Computed values

When D022 NbAl3 (I4/mmm) is calculated with MACE-MPA-0 (machine-learned potential), the atomic volume is 15.5 A^3/atom. When Mg2Si (Fm-3m) (+0.8% uniaxial strain along [111]) is calculated with WC, the atomic volume is 21.3 A^3/atom. In experiments on unstrained Mg2Si (Fm-3m), the volume is 21.22 Å³/atom (diffraction). When tetragonal PbTiO3 (at 4 GPa) is calculated with HSE06, the theoretical E_gap is 2.78 eV. When beta-SrCN2 (R-3m) is calculated with r2SCAN, the theoretical smallest direct gap is 4.515 eV.